Calculated properties

When Zn3AuAl2 (R-3m) is calculated with HSE06 hybrid DFT (remark: doubtful: it includes the strain energy of another functional's geometry), the energy of formation is 0.05 eV per atom.
We ran r2SCAN-L on Zn3S2Te (I-4m2) (-1.5% strain applied along the [001] axis) and found that its energy relative to the unstrained cell is 2.261 meV/atom and its uniaxial stress, positive in tension is -0.727 GPa.
We ran DFT (PBEsol) on NiRu5 (P-6m2) and found that its volume is 12.9 Å³ per atom.
We ran DFT (PBEsol) on MgScCu2 (Fm-3m) and found that its density of states within about 0.2 eV of the Fermi level is 0.665 states/eV per atom, its mean Fermi velocity is 5.042 10⁵ m/s, its shear modulus (Hill average) is 41.04 GPa, its Young's modulus (Hill average) is 106.7 GPa, its elastic constant C11 is 122.8 GPa and its elastic constant C12 is 71.98 GPa.
We ran DFT-LDA on AlB2P2As (I-4m2) and found that its theoretical smallest direct gap is 0.634 eV.
We ran r2SCAN meta-GGA on SnRu2Zr (Fm-3m) (+1% (001) biaxial strain, out-of-plane dimension fixed) and found that its mean distance to the nearest neighbour is 2.805 Å, its shortest distance from Zr to its first shell of neighbours is 2.805 Å and its longest distance from Zr to its first shell of neighbours is 2.805 Å.
When CuAuSn (I4/mmm) (+4.5% uniaxial strain along [110], other dimensions held) is calculated with r2SCAN+SOC, the density of states within about 0.2 eV of the Fermi level is 0.305 states/eV per atom, the energy relative to the unstrained cell is 13.02 meV/atom and the uniaxial stress, positive in tension is 4.516 GPa.
We ran DFT-LDA on AlAgS2 (Pna21) and found that its volume is 20.2 Å³ per atom. Experiment gives AlAgS2 (P3m1) a volume of 18.14 Å³/atom (diffraction).